First-principles data

Calculations on FeNiB (No. 46) (uniaxial strain ε = +2.4% along [010]) with r2SCAN yield a magnetic moment of 0.90 Bohr magnetons per atom. Calculations on Mn2CuTa2O8 (No. 2) with PBE+U yield a formation enthalpy of -2.58 eV atom⁻¹. With r2SCAN, we obtain for antifluorite Li2Te (Fm-3m) (at 1 GPa) an atomic volume of 22.1 Å3/atom. In the lab, Li2Te (Fm-3m) at ambient pressure shows a volume of 22.93 Å³/atom (diffraction). Calculations on TiGaSb (No. 43) ([001], [010] shear strain component = +1.5%) with LDA yield a density of states within about 0.2 eV of the Fermi energy of 0.388 states/eV per atom. With r2SCAN, we obtain for Ge2HfTiO6 (Amm2) an atomic volume of 13.0 Å3/atom. Calculations on GeZr3O8 (No. 21) with r2SCAN yield an atomic volume of 13.3 Å3/atom. Measurements on GeZr3O8 (I-42m) find a volume of 10.91 Å³/atom (diffraction). With LDA, we obtain for SiGe3 (No. 115) (ε_biax = +3.6% in the (001) plane) an energy relative to the unstrained structure of 23.94 meV per atom and a direction-averaged in-plane stress σ_ip (positive for tension) of 4.718 GPa. Calculations on MoPb2 (P6422) with PBE yield an atomic volume of 22.6 Å3/atom. With PBE, we obtain for HfZrNiAl (No. 216) a density of states within about 0.2 eV of the Fermi energy of 1.715 states/eV per atom and a mean Fermi velocity ⟨v_F⟩ of 1.990 10⁵ m/s. With PET-OMat-S (machine-learned potential), we obtain for Ga4As2NSb (Pm) a frequency of the lowest Γ-point optical mode (negative values denote imaginary frequencies) of 56.09 cm^-1. Calculations on In2AsSb (P-4m2) with vdW-DF-cx yield a calculated E_g of 0.00 eV. As measured, InAs0.50Sb0.50 (alloy, zinc blende, F-43m) has a band gap of 0.11 eV (film, 5 K, magneto-infrared transmission). Calculations on SrAl3Ga (No. 66) with PBE yield a density of states within about 0.4 eV of the Fermi energy of 0.270 states/eV per atom and a relative energy E_rel (reference: I-4m2 ordering) of -2.541 meV per atom. Calculations on AuGaSSe (No. 160) with PBE+D3(BJ) (remark: doubtful) yield an atomic volume of 23.6 Å3/atom. Calculations on InAlN2 (No. 26) with PBE yield a longest center-to-vertex distance in the Al coordination polyhedron of 1.944 angstrom. With PET-OMat-S (machine-learned potential), we obtain for TaNbC2 (No. 8) a K_0 of 299 GPa. With r2SCAN, we obtain for niobium nitride (NbN) (No. 225) a formation enthalpy of -1.11 eV atom⁻¹. In experiments on NbN (phase not stated), the formation enthalpy is -237.7 kJ/mol (298 K).